DFT results

* NiAs-type PtSb in P6$_{3}$/mmc, #194: r2SCAN lowest zone-center optical phonon frequency (negative if imaginary) 50.42 cm^-1
* LiFePO4 in Pnma, +1.5% uniaxial strain along [100], other dimensions held: PBEsol (remark: not the ground state) average nearest-neighbor distance 1.698 Å, minimum first-shell distance around P 1.534 Å, first-shell P bond distance (max.) 1.570 Å
* Hf$_{6}$BSnSi in P-6, #174: PET-OMat-S (machine-learned potential) bulk modulus B 127 GPa
* wurtzite InP in P63mc, +1.6% uniaxial strain along [1-100]: SevenNet-l3i5 (machine-learned potential) lowest zone-center optical phonon frequency (negative if imaginary) 66.04 cm^-1
* HfPtS$_{4}$ in P2/m, #10, -1% biaxial strain in the (100) plane: HSE06 computed band gap 1.3 eV
* InAlN$_{2}$ in Cm, #8: PBEsol lowest zone-center optical phonon frequency (negative if imaginary) 92.86 cm^-1
* VMoN$_{2}$ in P-3m1, #164, +2% uniaxial strain along [0001]: PBEsol volume per atom 9 Å³ per atom
* Sc$_{2}$CoZn$_{4}$Pb$_{4}$ in Pmm2, #25: PBE computed band gap 0.0 eV
* YRu$_{2}$P$_{2}$ in I4/mmm, #139: PET-OMat-S (machine-learned potential) lowest zone-center optical phonon frequency (negative if imaginary) 113.8 cm^-1
* RuAl$_{2}$ in I4/mmm, #139, at 5 GPa: PET-OMat-S (machine-learned potential) (remark: without LO-TO splitting) highest-frequency Γ mode without LO–TO splitting 450 cm^-1
* greenockite (cadmium(II) sulfide): r2SCAN lowest zone-center optical phonon frequency (negative if imaginary) 42.71 cm^-1
* CaSrTi$_{2}$O$_{6}$ in Amm2, #38: PBEsol direction-averaged hole mass m$_{h}$ (harmonic mean) 1.227 m_e
* BiScH$_{6}$ in Fm-3m, #225: PBEsol volume per atom 17 Å³ per atom
* BST 50/50 in Fm-3m, #225: HSEsol computed min. direct gap 3.062 eV; vs observed: BaSrTi2O6 (alloy, Pm-3m): smallest direct gap 3.96 eV (film, optical transmittance)
* Sc$_{3}$CoC$_{4}$ in Immm, #71, -2% uniaxial strain along [100]: PBEsol electronic density of states near the Fermi level (within about 0.2 eV) 0.388 states/eV per atom, ΔE vs. the undeformed cell 3.635 meV atom⁻¹, uniaxial stress σ (positive in tension) -5.179 GPa
* strontium tin oxide in R-3, #148: MACE-MPA-0 (machine-learned potential) volume per atom 15 Å³ per atom; vs observed: SrSnO3 (Pnma): volume 13.13 Å³/atom (diffraction)
* LaScSn in I4/mmm, #139: PBEsol (remark: without LO-TO splitting) highest-frequency Γ mode without LO–TO splitting 214 cm^-1
* NbRu2Ag in Fm-3m: PBEsol (remark: without LO-TO splitting) highest-frequency Γ mode without LO–TO splitting 203 cm^-1
* TaW$_{2}$MoN$_{4}$ in P3m1, #156: PBEsol volume per atom 12 Å³ per atom
* Ga$_{3}$AlN$_{2}$As$_{2}$ in Cmm2, #35, -0.5% biaxial strain in the (001) plane: MACE-MPA-0 (machine-learned potential) (remark: doubtful: it relaxed to a cell whose proportions differ from the given one's by over 8%) volume per atom 17 Å³ per atom
* SiGe in P3m1: HSEsol computed min. direct gap 1.198 eV
* Fe$_{6}$ZnSi in P2/m, #10, +1.6% uniaxial strain along [100]: PBE first-shell Zn bond distance (max.) 3.051 Å, mean transverse strain ε$_{trans}$ -0.319 %
* KAgO in I4/mmm, #139: r²SCAN+D3(BJ)-ATM+SOC conduction-band effective mass 0.62 m_e
* Be$_{2}$Ta in Fd-3m, #227, at 12 GPa: r²SCAN+SOC electronic density of states near the Fermi level (within about 0.2 eV) 0.532 states/eV per atom